Calculations on monoclinic FeScTaO$_5$ in P2$_1$/c, No. 14 with r2SCAN+U yield a volume per atom of 11.3 Å³ per atom.
Calculations on orthorhombic CdGa$_2$O$_2$ in Cmc2$_1$, No. 36 with r2SCAN yield a volume per atom of 19.7 Å³ per atom.
Calculations on alpha-PbO2-type zinc fluoride with r2SCAN+U yield a volume per atom of 11.3 Å³ per atom. When ZnF2 (P42/mnm) is measured, the volume is 11.56 Å³/atom (diffraction).
With r2SCAN, we obtain for half-Heusler TiRhSb a volume per atom of 19.0 Å³ per atom.